Crystal  Symmetry  System  Theory  Remark  Result  experiment
zinc blende aluminum nitride  -  -  PBEsol+D3(BJ)  -  calculated minimum direct band gap 4.363 eV  AlN (F-43m): smallest direct gap 5.93 eV (film, spectroscopic ellipsometry)
MgScAgTl  F-43m  -  DFT (PBEsol)  -  electronic density of states at the Fermi level N(E$_{F}$) 0.381 states/eV per atom; Fermi-surface average of v$_{F}$ 6.855 10⁵ m/s  -
Nb$_{3}$WO$_{8}$  #10  -  r2SCAN meta-GGA  doubtful: it includes the strain energy of another functional's geometry  formation enthalpy -2.59 eV per atom  -
ZrCuHg$_{2}$  #216  +3% biaxial strain in the (001) plane  PET-MAD-S 1.6 (machine-learned potential)  -  average volume per atom 18.9 Å^3/atom  unstrained ZrCuHg2 (F-43m): volume 21.07 Å³/atom (diffraction)
Sn$_{3}$GeO$_{4}$  #12  -  rev-vdW-DF2  -  electron band mass 0.40 m_0  -
W3Mo5N8  P3m1  +2.4% uniaxial strain along [0001], other dimensions held  r2SCAN meta-GGA  -  calculated E$_{gap}$ 0.00 eV  -
low-temperature 2H-barium manganite  -  -0.5% uniaxial strain along [0001]  DFT (PBEsol)  -  average transverse strain 0.036 %  -
Ta$_{3}$WC$_{4}$  #10  -  RPBE  doubtful: it includes the strain energy of another functional's geometry  energy difference ΔE with respect to the C2/m arrangement having 46% dissimilar-atom pairs 3.881 meV per atom  -
Al2B2N3As  P3m1  -  PBE+D3(BJ)  -  mass density 3.027 g/cm³; average nearest-neighbour interatomic distance 1.806 Å; cell parameter a 2.897 Å; unit-cell edge length c 29.07 Å; average As-site bond length (3 nearest neighbors) 2.344 Å  -
Sn2Ge3Si3  P3m1  -  SevenNet-l3i5 (machine-learned potential)  without LO-TO splitting  ω$_{max}$(Γ) 391 1/cm  -
PbGe  #164  -  r2SCAN meta-GGA  -  mass density 7.289 g/cm³; average nearest-neighbour interatomic distance 2.668 Å; cell parameter a 4.473 Å; unit-cell edge length c 14.72 Å; average Pb-site bond length (4 nearest neighbors) 2.782 Å  -
WCrRu$_{2}$N$_{4}$  #156  -  DFT (PBEsol)  not the ground state  total magnetic moment per atom 0.22 Bohr magnetons per atom  -